Computed values

vdW-DF2 predicts that Sn2V [P6422] has a D(E) averaged from about 0.2 eV below to about 0.2 eV above E_F of 0.787 states/eV per atom, a spin polarization ratio near the Fermi energy of 23.21 % and a maximum local spin moment of 0.381 μ_B.
r2SCAN gives Hf3CoNi2Si3 [P3m1] (+4.5% uniaxial strain along [0001]) a D(E) averaged from about 0.2 eV below to about 0.2 eV above E_F of 0.604 states/eV per atom, an elastic strain energy of 13.62 meV/atom and a σ_uniaxial (tensile > 0) of 5.276 GPa.
PBEsol predicts that CuO [Fm-3m] has a D(E) averaged from about 0.2 eV below to about 0.2 eV above E_F of 0.713 states/eV per atom, a Fermi-surface average of v_F of 4.757 10⁵ m/s, a Hill-averaged shear modulus G_H of 40.98 GPa, a polycrystalline Young's modulus (Hill) of 115.4 GPa, an elastic stiffness constant C11 of 249.6 GPa and an elastic stiffness constant C12 of 187.0 GPa. In experiments on CuO (C2/c), the shear modulus is 47 GPa (polycrystal, measured elastic data extrapolated to full density) and the Young's modulus is 125 GPa (polycrystal, measured elastic data extrapolated to full density).
PBEsol predicts that CuIrTi2Hf2 [P4/mmm] (-2.4% biaxial strain in the (001) plane) has a D(E) averaged from about 0.2 eV below to about 0.2 eV above E_F of 0.501 states/eV per atom, an elastic strain energy of 13.52 meV/atom and a mean biaxial stress (tension positive) of -5.176 GPa.
HSE06 gives Ti5Mo4Ir [P4/mmm] a D(E) averaged from about 0.2 eV below to about 0.2 eV above E_F of 1.058 states/eV per atom.
PBEsol predicts that orthorhombic SnPd has a D(E) averaged from about 0.2 eV below to about 0.2 eV above E_F of 0.239 states/eV per atom.
LDA predicts that Sc3Zn4 [I4/mmm] has a D(E) averaged from about 0.2 eV below to about 0.2 eV above E_F of 0.887 states/eV per atom.
HSE06 gives ScNb2Al4 [I4/mmm] a D(E) averaged from about 0.2 eV below to about 0.2 eV above E_F of 0.283 states/eV per atom.
PBEsol gives elemental lead (Pb) [Im-3m] a D(E) averaged from about 0.2 eV below to about 0.2 eV above E_F of 0.572 states/eV per atom and a Fermi-surface average of v_F of 13.44 10⁵ m/s.
r2SCAN gives PdCr2B2 [Immm] (remark: not the ground state; doubtful) a D(E) averaged from about 0.2 eV below to about 0.2 eV above E_F of 0.602 states/eV per atom.
HSEsol gives AlZr3N [Cmcm] (-0.8% biaxial strain in the (010) plane) a D(E) averaged from about 0.2 eV below to about 0.2 eV above E_F of 0.401 states/eV per atom.
PBEsol gives CuW5 [C2/m] a D(E) averaged from about 0.2 eV below to about 0.2 eV above E_F of 0.633 states/eV per atom.
PBEsol predicts that L12 Pt3Ti [Pm-3m] (+1% uniaxial strain along [001]) (remark: doubtful) has a D(E) averaged from about 0.2 eV below to about 0.2 eV above E_F of 0.455 states/eV per atom.
PBEsol+SOC gives Fe7Al2 [P-3m1] a D(E) averaged from about 0.2 eV below to about 0.2 eV above E_F of 0.868 states/eV per atom, a maximum local spin moment of 2.265 μ_B and a max. abs. orbital moment on a single atom of 0.063 μ_B.
r2SCAN predicts that Ni5Rh4Ru [P3m1] (+0.75% biaxial strain in the (0001) plane) has a D(E) averaged from about 0.2 eV below to about 0.2 eV above E_F of 1.343 states/eV per atom, a spin polarization ratio near the Fermi energy of -36.31 %, a maximum local spin moment of 1.003 μ_B, an elastic strain energy of 1.979 meV/atom and a mean biaxial stress (tension positive) of 3.275 GPa.
HSE06 gives InRu4Nb3 [R-3m] (-1.5% biaxial strain in the (0001) plane) a D(E) averaged from about 0.2 eV below to about 0.2 eV above E_F of 0.634 states/eV per atom, an elastic strain energy of 9.319 meV/atom and a mean biaxial stress (tension positive) of -6.510 GPa.